DFT results

When the (100) surface of LaMnSi (space group P4/nmm) (8.0 Å film) is calculated with AM05, the average DOS within approximately ±0.2 eV of the Fermi level is 0.979 states/eV per atom, the spin polarisation in the vicinity of the Fermi level is 3.92 % and the maximum local spin moment is 1.234 Bohr magnetons.
When a (110) film of AlN (about 11 Å thick, with Sc for the outermost Al) is calculated with rSCAN, the IP is 3.62 eV.
When the (11-20) surface of Pb5SeTe4 (space group R-3m) (4.5 Å film) is calculated with PBEsol, the E_surf is 0.26 J/m².
We ran PBEsol on M'-lutetium tantalate and found that its mean atomic volume is 11.8 Å³/atom. In the lab, LuTaO4 (P2/c) shows a volume of 11.92 Å³/atom (diffraction).
We ran MEAM (force field) on a (110)-oriented surface of Fe2CoNi (space group P4/mmm) (film thickness 8.2 Å) and found that its E_surf is 2.02 J/m².
When a 2D form of boron nitride (space group P-6m2) (2-layer) is calculated with LDA, the cleavage energy Ecl is 0.16 J/m².
When a neutral N vacancy in a sheet of HfNBr (24-atom cell, from the pure elements) is calculated with PBEsol (remark: doubtful), the defect formation energy is 4.43 eV.
When Al-site Ga in vanadium aluminum carbide MAX phase (space group P6_3/mmc) (1 of 8 replaced) is calculated with r2SCAN, the energy of substitution is 0.06 eV.
We ran MACE-MPA-0 (machine-learned potential) on beta-AlGaO3 (space group C2/m) and found that its mean atomic volume is 10.4 Å³/atom.
When S substituting for P (next to 3 Mo, 1 Ta and 2 W) in TaWMo2P4 (space group Amm2) (25% S) is calculated with PBEsol+SOC, the average DOS within approximately ±0.4 eV of the Fermi level is 0.482 states/eV per atom.
When In3GaN2As2 (space group Pm) is calculated with PBE, the calculated bandgap is 0.00 eV.
When a 2D form of GeAsSe (space group Pnna) (3-layer) is calculated with r2SCAN+D3(BJ), the IP is 5.86 eV.
We ran PBE on the (10-10) surface of YF3 (space group P-3m1) (17.0 Å film) and found that its calculated smallest direct gap is 7.327 eV.
When a (111)-oriented surface of cubic barium chloride (film thickness 12.8 Å) is calculated with r2SCAN, the IP is 7.44 eV.
We ran PBEsol on W2TeMoO12 (space group Pmmm) and found that its mean interatomic distance between tellurium and its 6 nearest neighbouring atoms is 1.901 Å.
When Co2Ni2Cu (space group R-3m) is calculated with MACE-MPA-0 (machine-learned potential), the bulk modulus is 199 GPa.
When In-site Ge in InAl2P3 (space group I-4m2) (1 of 5 replaced) is calculated with PBEsol, the lattice constant a is 3.940 Å, the length of lattice vector c is 16.76 Å, the doped-site bond distance d_avg, averaged over the 4 nearest neighbours is 2.394 Å and the atomic volume change ΔΩ/Ω0 is -1.355 %.
When MnFe3Co4P4 (space group Pm) is calculated with PBEsol, the average DOS within approximately ±0.4 eV of the Fermi level is 0.659 states/eV per atom, the spin polarisation in the vicinity of the Fermi level is -42.07 %, the maximum local spin moment is 2.515 Bohr magnetons and the enthalpy of mixing ΔH_mix from the Pnma end members MnCoP and FeCoP is 2.641 meV per atom.
When Sb-site Pb in a sheet of BiSbSe2Te (1 of 7 replaced) is calculated with r2SCAN (remark: doubtful), the WF is 5.25 eV.
When a (100)-oriented surface of NbMoSi4 (space group Cmmm) (film thickness 4.6 Å) is calculated with PBE, the average DOS within approximately ±0.2 eV of the Fermi level is 0.680 states/eV per atom.
When Ga2AlN2As (space group P3m1) is calculated with LDA, the average DOS within approximately ±0.4 eV of the Fermi level is 0.174 states/eV per atom.
We ran PBE on a neutral vacant Al site (site 1 of 2) in D022 tantalum trialuminide (supercell of 36 atoms) and found that its average nearest-neighbor outward relaxation at the defect site is -0.030 Å and its maximum host-atom displacement is 0.065 Å.
When clausthalite (lead selenide) is calculated with mBJ, the calculated bandgap is 0.86 eV. As measured, it has a band gap of 0.27 eV (powder, diffuse reflectance).
We ran PBEsol on Al-site Si (site 2 of 2) in GaAl2N3 (space group P3m1) (1 of 8 replaced) and found that its energy of substitution is 2.07 eV.
We ran LDA on Mg-site In in ordered Mg0.75Zn0.25O (space group Pm-3m) (1 of 12 replaced) (remark: doubtful) and found that its total spin magnetic moment of the cell is 0.000 Bohr magnetons and its maximum local spin moment is 0.000 Bohr magnetons.
We ran PBEsol on MnFe2Co (space group Imma) and found that its magnetic moment is 1.99 μB/atom.
We ran PBE on a (100)-oriented surface of Sr2InSbN4 (space group C2/m) (film thickness 11.6 Å) and found that its E_surf is 1.55 J/m².
We ran LDA on a 2D form of MoSeTe (space group P-3m1) (2-layer) and found that its IP is 5.83 eV.
We ran r2SCAN+D3(BJ) on Zn-site Ga in ordered Mg0.25Zn0.75Te (space group P-43m) (16.7% Ga substitution) and found that its calculated largest eigenvalue gap in the neighborhood of the Fermi level is 0.739 eV and its calculated electronic gap between occupied and empty levels is 0.000 eV. When undoped Mg0.25Zn0.75Te (alloy, F-43m) is measured, the band gap is 2.4 eV (UV-vis-NIR transmittance).
When ThCu2 (space group P6/mmm) is calculated with r2SCAN, the formation energy is -0.19 eV per atom.
We ran LDA on neutral Cd on the Ga site in ordered Cd0.5Zn0.5Ga2O4 (space group F-43m) (28-atom simulation cell, with respect to the elemental phases) (remark: doubtful: it includes the strain energy of another functional's geometry) and found that its defect formation energy is 4.15 eV.
We ran PBE on a (11-20) thin film of palladium monotelluride (~10 Å thick) and found that its lattice constant a is 5.732 Å, its unit-cell parameter b is 7.298 Å, its mean nearest-neighbor separation is 2.736 Å and its thickness d from the bottommost to the topmost atom is 8.452 Å.